PET-MAD-S 1.6 (machine-learned potential) gives CsCl-type RuTi a V/N of 14.5 Å3/atom. Measurements on RuTi (Pm-3m) find a volume of 14.47 Å³/atom (diffraction). PBEsol predicts that Pb2HfTiO6 (I4mm) has a V/N of 13.2 Å3/atom. revPBE+D3 gives fluorite-type HgF₂ a V/N of 14.3 Å3/atom. In the lab, it shows a volume of 14.17 Å³/atom (diffraction). r2SCAN gives PtFe (Pm3̄m, #221) (remark: not the ground state) a V/N of 14.2 Å3/atom. As measured, PtFe (P4/mmm) has a volume of 13.70 Å³/atom (diffraction). PBE gives Ti₂HfN₃ (Immm, #71) (ε_[100] = +1.2%, uniaxial) a V/N of 10.5 Å3/atom. rVV10 predicts that GeSb₂S₄ (R3̄m, #166) (under biaxial strain of +0.5% in the (0001) plane) has a V/N of 23.5 Å3/atom. SCAN predicts that CuRh (P6̄m2, #187) (under biaxial strain of -1% in the (0001) plane) has a V/N of 12.5 Å3/atom. MACE-MPA-0 (machine-learned potential) gives SrNa₂GeS₄ (I4̄2m, #121) (ε_[001] = +3%, uniaxial) a V/N of 24.7 Å3/atom. When unstrained SrNa2GeS4 (R3c) is measured, the volume is 23.15 Å³/atom (296 K, diffraction). PET-MAD-S 1.6 (machine-learned potential) predicts that SnSrSe₂ (P4/mmm, #123) has a V/N of 29.1 Å3/atom. PBE predicts that ZrTa3N4 (R-3m) (at 2 GPa) has a V/N of 11.0 Å3/atom. PW91 gives RhIrO4 (Cmmm) (+2% biaxial strain in the (100) plane) a V/N of 11.1 Å3/atom. GFN1-xTB (tight binding) predicts that Sn5Si (P3m1) has a V/N of 31.9 Å3/atom.